α-Ta by PBEsol => volume 17.7 Å³/atom [measured: volume = 18.01 Å³/atom (diffraction)]
LaMnAu2 in P4/mmm, +2% biaxial strain in the (001) plane by PBEsol => volume 20.4 Å³/atom